| compound | space group | functional | volume [Å^3/atom] | experimental value |
|---|---|---|---|---|
| Y5Co2O12 | P1 | r2SCAN+U | 12.4 | - |
| ThIn2Br6 | C2/c, #15 | r2SCAN+rVV10 | 31.6 | - |
| CsMnBr3 | P63/mmc | r2SCAN+U+rVV10 | 31.9 | volume = 32.76 Å³/atom (diffraction) |
| Nd2O2CN2 | P-3m1, #164 | DFT-r2SCAN | 15.7 | - |